compound, space group, case, method, remark, result, experiment
pyrolusite (MnO2), -, -, DFT (PBEsol), -, average DOS within approximately ±0.2 eV of the Fermi level 0.251 states/eV per atom; maximum spin magnetic moment on a single atom 2.421 μ_B, "ordered moment 2.34 μB (rutile, for Mn, neutron scattering)"
BaHgPb, "P6_3/mmc, hexagonal", -, DFT (r2SCAN), -, average DOS within approximately ±0.2 eV of the Fermi level 0.104 states/eV per atom, -
Mn3HgS4, "Pmm2, orthorhombic", -, DFT (PBEsol), not the ground state, average DOS within approximately ±0.2 eV of the Fermi level 0.321 states/eV per atom; electron spin polarization in an energy window around E_F -53.81 %; maximum spin magnetic moment on a single atom 4.282 μ_B, -
RuCoPtPd, "Pmmm, orthorhombic", -, DFT (r2SCAN), -, average DOS within approximately ±0.2 eV of the Fermi level 0.850 states/eV per atom; average electron speed at the Fermi level 3.691 10⁵ m/s; electron spin polarization in an energy window around E_F -15.51 %; maximum spin magnetic moment on a single atom 2.181 μ_B, -
Zr2Al3, Fdd2, "-3% biaxial strain in the (001) plane, other dimensions held", DFT (PBEsol), -, average DOS within approximately ±0.2 eV of the Fermi level 0.538 states/eV per atom; strain energy 31.15 meV atom⁻¹; avg. in-plane stress (+ = tension) -9.775 GPa, -
Ti3Se4, "C2/m, monoclinic", strained +2.4% in shear between [010] and [001], r2SCAN-L, -, average DOS within approximately ±0.2 eV of the Fermi level 0.712 states/eV per atom; electron spin polarization in an energy window around E_F 23.48 %, -
hcp Hf, P63/mmc, -, optB88-vdW, -, average DOS within approximately ±0.2 eV of the Fermi level 0.817 states/eV per atom, -
PtCoGeSi, P4mm, -, DFT-LDA, -, average DOS within approximately ±0.2 eV of the Fermi level 0.638 states/eV per atom; average electron speed at the Fermi level 3.010 10⁵ m/s, -
cubic GeTe, -, under 2 GPa, r2SCAN+rVV10, -, average DOS within approximately ±0.2 eV of the Fermi level 0.040 states/eV per atom; polycrystalline shear modulus in the Voigt-Reuss-Hill approximation 50.09 GPa; Young's modulus E in the Hill approximation 119.0 GPa; elastic stiffness c11 194.3 GPa; elastic stiffness c12 -1.66 GPa; elastic stiffness c44 30.83 GPa, "GeTe (R3m) at ambient pressure: shear modulus 20 GPa (resonant ultrasound spectroscopy at room temperature), Young's modulus 50.9 GPa (resonant ultrasound spectroscopy at room temperature)"
Mn3GeTe4, "I-42m, tetragonal", in the Cu3GeTe4 lattice, r2SCAN+rVV10, -, average DOS within approximately ±0.2 eV of the Fermi level 0.522 states/eV per atom; electron spin polarization in an energy window around E_F -78.90 %; maximum spin magnetic moment on a single atom 4.135 μ_B, -
TiNbPd8, "P4/m, tetragonal", under 4 GPa, hybrid DFT (HSE06), -, average DOS within approximately ±0.2 eV of the Fermi level 0.612 states/eV per atom, -
A15 V3Au, -, "uniaxial [110] strain of +2%, laterally clamped", BLYP, -, average DOS within approximately ±0.2 eV of the Fermi level 1.806 states/eV per atom, -
Al, "R-3m, rhombohedral", under 5 GPa, hybrid DFT (HSE06), -, average DOS within approximately ±0.2 eV of the Fermi level 0.339 states/eV per atom; average electron speed at the Fermi level 14.23 10⁵ m/s, -
1T-NbS2, P-3m1, at 1 GPa, r2SCAN+D3(BJ), -, average DOS within approximately ±0.2 eV of the Fermi level 0.592 states/eV per atom; average electron speed at the Fermi level 4.560 10⁵ m/s, -
RuPd3Ge2Si2, P4mm, -, DFT (PBEsol), -, average DOS within approximately ±0.2 eV of the Fermi level 0.255 states/eV per atom; electron spin polarization in an energy window around E_F 20.84 %; maximum spin magnetic moment on a single atom 0.450 μ_B, -
YCrRh6, P4/mmm, -, DFT-LDA, -, average DOS within approximately ±0.2 eV of the Fermi level 0.840 states/eV per atom; polycrystalline shear modulus in the Voigt-Reuss-Hill approximation 123.5 GPa; Young's modulus E in the Hill approximation 316.3 GPa; elastic stiffness c11 374.2 GPa; elastic stiffness c12 189.5 GPa; elastic stiffness c13 172.1 GPa, -
CoNiAs, "F-43m, cubic", -, hybrid DFT (HSE06), "doubtful: a missing or small moment may come from starting with too little spin, or none", average DOS within approximately ±0.2 eV of the Fermi level 0.364 states/eV per atom, -
TiIrRhCd, "F-43m, cubic", -, DFT (PBEsol), -, average DOS within approximately ±0.2 eV of the Fermi level 0.239 states/eV per atom; average electron speed at the Fermi level 3.809 10⁵ m/s, -
La2Cu3Al4Ge, "P-4m2, tetragonal", in the La2Au3Al4Ge lattice, DFT (PBEsol), -, average DOS within approximately ±0.2 eV of the Fermi level 0.438 states/eV per atom, -
Cs2Li2RhO4, "Immm, orthorhombic", +1% biaxial strain parallel to (001), DFT (PBEsol), -, average DOS within approximately ±0.2 eV of the Fermi level 0.398 states/eV per atom; electron spin polarization in an energy window around E_F -90.09 %; maximum spin magnetic moment on a single atom 0.536 μ_B; strain energy 1.074 meV atom⁻¹; avg. in-plane stress (+ = tension) 1.432 GPa, -
NiAuAgIn2, P3m1, -3% uniaxial strain along [11-20], MS0, -, average DOS within approximately ±0.2 eV of the Fermi level 0.464 states/eV per atom, -
TeS, "P6_3mc, hexagonal", -, DFT (r2SCAN), -, average DOS within approximately ±0.2 eV of the Fermi level 0.306 states/eV per atom; average electron speed at the Fermi level 2.333 10⁵ m/s; E − E(P1) 442.0 meV atom⁻¹, -
WMoTe4, -, 2D slab, optB88-vdW, -, average DOS within approximately ±0.2 eV of the Fermi level 0.152 states/eV per atom, -
Sc2RuFeO6, P4/mmm, -, optB86b-vdW+U+SOC, -, average DOS within approximately ±0.2 eV of the Fermi level 0.381 states/eV per atom; maximum spin magnetic moment on a single atom 4.381 μ_B; maximum absolute m_orb over all atomic sites 0.024 μ_B, -